First-principles data

crystal & functional & volume [Å³/atom] & expt. \\
\hline
rhombohedral PrNiO$_{3}$ & r2SCAN & 11.1 & PrNiO3 (Pnma): volume 11.09 Å³/atom (diffraction) \\